Experiment gives RbCl (Fm-3m) a highest zone-centre phonon of 118 cm⁻¹ (film, far-infrared transmission). rock-salt rubidium chloride (Fm-3m, #225) was studied in HSE (remark: without LO-TO splitting), where its top optical phonon equals 106 cm⁻¹.
clinopyroxene LiCrGe2O6 (P21/c, #14) was studied in MS2, where its elastic constant C33 equals 172 GPa, its elastic constant C44 equals 59.8 GPa and its elastic constant C66 equals 69.0 GPa.
Measurements on InNbO4 (P2/c) find a = 4.843, b = 5.771, c = 5.149 Å (powder X-ray diffraction at ambient conditions, on the paper's own axes). Within optB88-vdW, indium niobate (P2/c, #13) is found to have a lattice constant a of 4.878 Å, a lattice constant b of 5.845 Å, a lattice constant c of 5.190 Å and a cell angle β of 91.03 degrees.
As measured, Cu2ZnSiS4 (Pmn21) has a smallest direct gap of 3.48 eV (wurtz-stannite, single crystal, E parallel to c, extrapolated to 0 K, piezoreflectance). Within r2SCAN with spin-orbit coupling, orthorhombic copper zinc silicon sulfide (on the r2SCAN structure) is found to have a calculated least direct gap of 1.79 eV.
Measurements on Ni3S4 (Fd-3m) find a formation enthalpy of -301.2 kJ/mol (298 K). trinickel tetrasulfide (Fd-3m, #227) was studied in GGA-PBE, where its energy of formation equals -0.38 eV per atom.
perovskite neodymium scandate was studied in vdW-DF3-opt2, where its isotropic shear modulus equals 85.6 GPa, its isotropic Young's modulus equals 220 GPa, its isotropic Poisson's ratio equals 0.284, its elastic constant C11 equals 279 GPa, its elastic constant C12 equals 112 GPa and its elastic constant C13 equals 129 GPa.
In the lab, YbS (Fm-3m) shows a zone-centre LO phonon of 272 cm⁻¹ (300 K). Within revPBE, rock-salt YbS (Fm-3m) (remark: the same as its TO mode, since it is a metal in this method) is found to have a LO phonon at Γ of 200 cm⁻¹.
Measurements on CuCrO2 (R-3m) find a smallest direct gap of 3.24 eV (powder, 295 K, diffuse reflectance). Within rVV10, cuprous chromite (R-3m, #166) is found to have a calculated least direct gap of 1.64 eV.
In experiments on ScIr2 (Fd-3m), a = 7.346 Å (C15 Cu2Mg type). Within HSE, cubic Laves phase ScIr2 is found to have a lattice constant a of 7.339 Å.
Experiment gives AlH3 (Pnnm) a volume of 9.52 Å³/atom (293 K, diffraction). α-alane (AlH3) was studied in revPBE+D3, where its volume equals 7.7 Å³ per atom.
Within LDA, cubic spinel cadmium chromite is found to have a static permittivity of 12.2.
Pb4(BO3)2(SO4) (P21/c, #14) was studied in LAK, where its energy of formation equals -1.88 eV per atom.
infinite-layer LaNiO2 was studied in PBE+U, where its energy of formation equals -2.39 eV per atom.
Measurements on Cs3Nb2AsSe11 (Cc) find a volume of 31.08 Å³/atom (diffraction). Within GGA-PBE, Cs3Nb2AsSe11 (Cc, #9) is found to have a volume of 34.5 Å³ per atom.
When LaPdBi (F-43m) is measured, the Young's modulus is 83 GPa (half-Heusler, polycrystal, spark plasma sintered, PEM). Within r2SCAN+D3, LaPdBi (F-43m) is found to have an isotropic shear modulus of 36.6 GPa, an isotropic Young's modulus of 95.2 GPa, an isotropic Poisson's ratio of 0.301, an elastic constant C11 of 142 GPa, an elastic constant C12 of 49.0 GPa and an elastic constant C13 of 49.0 GPa.
Measurements on MnPt (P4/mmm) find an ordered moment of 4.3 μB (powder, for Mn, 295 K, neutron diffraction). Within GGA-PBE, platinum manganese (P4/mmm, #123) is found to have a spin moment of Mn of 3.69 μB.
anatase (titania) was studied in r2SCAN+rVV10 (remark: the highest polar mode's), where its TO phonon at Γ equals 435 cm⁻¹.
In experiments on SbI3 (R-3), the band gap is 2.3 eV. Within HSE, rhombohedral antimony triiodide (on the r2SCAN+rVV10 structure) is found to have a calculated band gap of 2.61 eV.
As measured, MnB4 (P21/c) has a bulk modulus of 254 GPa (monoclinic, Peierls-distorted, synchrotron powder X-ray diffraction in diamond anvil cell). Within MS2, manganese tetraboride (P21/c, #14) is found to have a bulk modulus of 281 GPa.
When PbBr2 (Pnma) is measured, the band gap is 4.1 eV (8 K, two-photon excitation spectroscopy). Within MS2, cotunnite-type PbBr2 (Pnma) is found to have a calculated least direct gap of 3.53 eV.
lithium metasilicate (Cmc21, #36) was studied in rVV10, where its calculated band gap equals 5.03 eV.
When LiCl (Fm-3m) is measured, the zone-centre TO phonon is 191 cm⁻¹ (infrared reflectivity oscillator fit). Within AM05, rock-salt lithium chloride is found to have a TO phonon at Γ of 182 cm⁻¹.
Experimentally, InBr (Cmcm) has a band gap of 2.13 eV (an indirect exciton gap, at 2 K, by wavelength-modulated absorption, on a single crystal). Within r2SCAN with spin-orbit coupling, by independent particles and with the shift to HSE06's gap, where absorption reaches 1 per μm, InBr (Cmcm) (on the r2SCAN+rVV10 structure) (remark: by direct transitions alone, 0.50 eV above the indirect gap) is found to have a calculated optical gap of 1.68 eV.
α-BaZn2As2 was studied in HSE06+D3, where its energy of formation equals -0.85 eV per atom.
When Ca5(BO3)3F (Cm) is measured, a = 8.129, b = 16.051, c = 3.539 Å (diffraction structure determination, on the paper's own axes). Within RPBE, Ca5(BO3)3F (Cm, #8) is found to have a lattice constant a of 8.281 Å, a lattice constant b of 16.437 Å, a lattice constant c of 3.627 Å and a cell angle β of 100.94 degrees.
Within GGA-PBE, α-manganese(II) sulfide (Fm-3m, #225) (remark: in its own antiferromagnetic order) is found to have a net moment of 0.00 μB per atom.
Measurements on CdP2 (P43212) find a volume of 23.04 Å³/atom (diffraction). β-cadmium diphosphide was studied in revPBE+D3, where its volume equals 22.5 Å³ per atom.
In the lab, CdS (P63mc) shows a band gap of 2.58 eV (at 1.3 K). wurtzite CdS (P63mc) (on the r2SCAN+rVV10 structure) was studied in an optimally tuned hybrid with spin-orbit coupling, where its calculated least direct gap equals 2.73 eV.
Within B3LYP, lanthanum oxytelluride (I4/mmm, #139) is found to have an energy of formation of -3.31 eV per atom.
When CsBi3Se5 (Pnma) is measured, a = 22.74, b = 4.171, c = 12.472 Å (293 K, diffraction, on the paper's own axes). CsBi3Se5 (Pnma) was studied in HSE06+D3, where its lattice constant a equals 22.132 Å, its lattice constant b equals 4.082 Å and its lattice constant c equals 12.256 Å.
Ga2SnGeS6 (Fdd2) (on the r2SCAN+rVV10 structure) was studied in HSE06 with spin-orbit coupling, where its calculated least direct gap equals 2.19 eV.
When CuAl2O4 (Fd-3m) is measured, the volume is 9.40 Å³/atom (diffraction). Within r2SCAN+U, copper aluminate spinel is found to have a volume of 9.3 Å³ per atom.